According to DFT (PBEsol), PbSb2Te4 (#119) has a volume of 33.5 Å³/atom.
According to MACE-MPA-0 (machine-learned potential), ScCu2GaO4 (C2/m) has a volume of 12.3 Å³/atom.
At the MACE-MPA-0+D3(BJ) (machine-learned potential) level, HfSi3O8 (#156) shows a volume of 19.9 Å³/atom.
As measured, LaSb (Fm-3m) has a volume of 34.35 Å³/atom (diffraction). At the DFT (PBE) level, rock-salt lanthanum monoantimonide shows a volume of 35.0 Å³/atom.
At the DFT (PBE) level, Ga2AlSb3 (#8) shows a volume of 30.0 Å³/atom.
At the TPSS level, KIn2CAs (#99) shows a volume of 26.8 Å³/atom.
Experimentally, SiO2 (P3221) at ambient pressure has a volume of 12.57 Å³/atom (diffraction). At the rigid-ion Morse (force field) level, silicon(IV) oxide (#139) (at 3 GPa) shows a volume of 17.2 Å³/atom.
Measurements on SrPb (Cmcm) find a volume of 35.66 Å³/atom (diffraction). According to MACE-MPA-0 (machine-learned potential), SrPb (#63) has a volume of 37.2 Å³/atom.
According to MACE-MPA-0 (machine-learned potential), ReMn5Pt2 (#38) (-1.6% uniaxial strain along [001]) has a volume of 13.6 Å³/atom.
In experiments on Mg (P63/mmc) at ambient pressure, the volume is 23.24 Å³/atom (diffraction). According to DFT (PBE), hexagonal close-packed elemental magnesium (at 2 GPa) has a volume of 21.8 Å³/atom.
At the MACE-MPA-0+D3(BJ) (machine-learned potential) level, Mg3ZnSi4P8 (#1) shows a volume of 20.1 Å³/atom.
As measured, unstrained SiC (P3m1) has a volume of 10.35 Å³/atom (diffraction). At the MEAM (force field) level, 33R-carborundum (+1.5% uniaxial strain along [11-20]) shows a volume of 10.4 Å³/atom.
Measurements on NaBr (Fm-3m) find a volume of 26.65 Å³/atom (305 K, diffraction). At the PET-OMAD-S+D3(BJ) (machine-learned potential) level, rock-salt NaBr (Fm-3m) shows a volume of 24.5 Å³/atom.
At the DFT (PBEsol) level, LiBiTiSnO6 (#146) (+1.5% uniaxial strain along [11-20]) shows a volume of 12.0 Å³/atom.
As measured, unstrained BaTiO3 (Pm-3m) has a volume of 13.14 Å³/atom (298 K, diffraction). At the DFT (PBEsol) level, cubic barium metatitanate (#221) (-1% uniaxial strain along [111]) shows a volume of 12.5 Å³/atom.
According to PET-OMat-S (machine-learned potential), Sc2Ni2N3Br3 (P-6m2) has a volume of 16.7 Å³/atom.
At the CHGNet 0.3.0 (machine-learned potential) level, EuOs4Sb12 (Im-3) (+2% uniaxial strain along [111]) shows a volume of 24.7 Å³/atom.
When unstrained Ta2O5 (Pmmm) is measured, the volume is 12.73 Å³/atom (diffraction). At the PET-OMAD-S (machine-learned potential) level, Ta2O5 (Pmmn) (-2.25% uniaxial strain along [010]) shows a volume of 13.7 Å³/atom.
At the SevenNet-l3i5 (machine-learned potential) level, Ni8As6BiSb (#42) (-3% uniaxial strain along [001]) shows a volume of 15.5 Å³/atom.
When unstrained SrRuO3 (Pnma) is measured, the volume is 12.08 Å³/atom (diffraction). At the CHGNet 0.3.0 (machine-learned potential) level, monostrontium ruthenate (#74) (-3% biaxial strain in the (001) plane) shows a volume of 12.2 Å³/atom.
Experiment gives unstrained Cr3Si (Pm-3n) a volume of 11.81 Å³/atom (diffraction). At the DFT (PBEsol) level, A15 trichromium silicide (+1% biaxial strain in the (110) plane) shows a volume of 11.3 Å³/atom.
According to vdW-DF-cx, HfTa2C2Si (#164) has a volume of 13.4 Å³/atom.
As measured, Ga2O3 (C2/m) has a volume of 10.44 Å³/atom (273 K, diffraction). At the DFT (PBE) level, alpha-gallium sesquioxide shows a volume of 10.1 Å³/atom.
According to DFT (PBE), RuCuAl (#216) (-1.5% biaxial strain in the (111) plane) has a volume of 15.1 Å³/atom.